{"compound": "Mn3Ni3AsP2", "space_group": "P-6, No. 174", "method": "PBEsol", "formation energy per atom [eV/atom]": -0.5}
{"compound": "ordered CdSe0.5Te0.5", "space_group": "P-4m2, No. 115", "method": "PBE", "formation energy per atom [eV/atom]": -0.5}
{"compound": "Ti2VMoS8", "space_group": "P3m1", "method": "PBE+D3(BJ)", "formation energy per atom [eV/atom]": -1.1}
{"compound": "NaLaTi2O6 (sodium lanthanum titanate)", "space_group": "I-42m, No. 121", "method": "PBE", "formation energy per atom [eV/atom]": -3.0}
{"compound": "Co4HfZrSi4", "space_group": "C2/m, No. 12", "method": "PBE", "remark": "doubtful: it includes the strain energy of another functional's geometry", "formation energy per atom [eV/atom]": -0.8}
{"compound": "ordered GaAs0.5Sb0.5", "space_group": "Pmn21, No. 31", "method": "PBEsol", "formation energy per atom [eV/atom]": -0.2}
{"compound": "Lu2InGaO6", "space_group": "P-6m2, No. 187", "method": "SevenNet-0 (machine-learned potential)", "formation energy per atom [eV/atom]": -2.7}
{"compound": "ZrMoCN", "space_group": "R3m, No. 160", "method": "PET-OMat-S (machine-learned potential)", "formation energy per atom [eV/atom]": -0.8}
{"compound": "Sc2AlGaSiO8", "space_group": "Cm", "method": "MACE-MPA-0 (machine-learned potential)", "formation energy per atom [eV/atom]": -2.9}
{"compound": "TiSiO4", "space_group": "C2221", "method": "PW91", "remark": "doubtful: it includes the strain energy of another functional's geometry", "formation energy per atom [eV/atom]": -2.9}
{"compound": "HfZrSnSe6", "space_group": "P3m1, No. 156", "method": "PBE+D3(BJ)", "formation energy per atom [eV/atom]": -1.0}
{"compound": "In2GaSb3", "space_group": "P-3m1, No. 164", "method": "SevenNet-l3i5 (machine-learned potential)", "formation energy per atom [eV/atom]": 0.0}
{"compound": "PbSnSbCl", "space_group": "Amm2, No. 38", "method": "LDA", "formation energy per atom [eV/atom]": -0.4}
{"compound": "Ni2Ga2N", "space_group": "P4/mmm, No. 123", "method": "LDA", "remark": "doubtful: it includes the strain energy of another functional's geometry", "formation energy per atom [eV/atom]": 0.2}
{"compound": "Ba2SrSi6", "space_group": "P-3m1, No. 164", "method": "PBE+D3", "remark": "doubtful: it includes the strain energy of another functional's geometry", "formation energy per atom [eV/atom]": -0.4}
{"compound": "In5AlSb6", "space_group": "Immm, No. 71", "method": "PET-OMat-S (machine-learned potential)", "formation energy per atom [eV/atom]": 0.1}
{"compound": "BaTi2SnS6", "space_group": "P4/mmm, No. 123", "method": "PBEsol", "remark": "doubtful: it includes the strain energy of another functional's geometry", "formation energy per atom [eV/atom]": -1.2}
{"compound": "NiPtAg2Au4", "space_group": "P4/mmm, No. 123", "method": "PBEsol", "formation energy per atom [eV/atom]": 0.0}
{"compound": "InScO3", "space_group": "R-3c, No. 167", "method": "MACE-MPA-0+D3(BJ) (machine-learned potential)", "formation energy per atom [eV/atom]": -2.6}
{"compound": "Mg10InPb", "space_group": "P-62m, No. 189", "method": "PET-OMat-S (machine-learned potential)", "formation energy per atom [eV/atom]": 0.0}
{"compound": "Cs2Ge2Cl3I3", "space_group": "P-4m2", "method": "r2SCAN", "remark": "doubtful: it includes the strain energy of another functional's geometry", "formation energy per atom [eV/atom]": -1.2}
{"compound": "NiCu", "space_group": "Cmmm, No. 65", "method": "PBE", "formation energy per atom [eV/atom]": 0.1}
{"compound": "Pb2MgS2Se", "space_group": "P3m1", "method": "PET-MAD-S 1.6 (machine-learned potential)", "formation energy per atom [eV/atom]": -1.0}
{"compound": "ordered Ge0.5Si0.5O2", "space_group": "F-43m, No. 216", "method": "PBE", "formation energy per atom [eV/atom]": -2.1}
{"compound": "Sc5InN6", "space_group": "C2/m, No. 12", "method": "PBEsol", "formation energy per atom [eV/atom]": -1.7}
{"compound": "PdNiSi2", "space_group": "P21/m, No. 11", "method": "PBEsol", "formation energy per atom [eV/atom]": -0.6}
{"compound": "SiGe2", "space_group": "Pnnm, No. 58", "method": "PBEsol", "remark": "doubtful: it includes the strain energy of another functional's geometry", "formation energy per atom [eV/atom]": 0.2}
{"compound": "Co2RuNi", "space_group": "Cmmm", "method": "PBE", "remark": "doubtful: it includes the strain energy of another functional's geometry", "formation energy per atom [eV/atom]": 0.2}
{"compound": "HfTiS4", "space_group": "P21/m", "method": "SCAN", "remark": "doubtful: it includes the strain energy of another functional's geometry", "formation energy per atom [eV/atom]": -1.6}
{"compound": "GaSb (gallium(III) antimonide)", "space_group": "Immm, No. 71", "lab value": "GaSb (F-43m): formation enthalpy = -41.9 kJ/mol", "method": "PBEsol", "formation energy per atom [eV/atom]": 0.0}
{"compound": "CuFeV2O6", "space_group": "R3, No. 146", "method": "PBE+U", "formation energy per atom [eV/atom]": -1.9}
{"compound": "IrAgRuAl9", "space_group": "P4mm, No. 99", "method": "PBE", "formation energy per atom [eV/atom]": -0.2}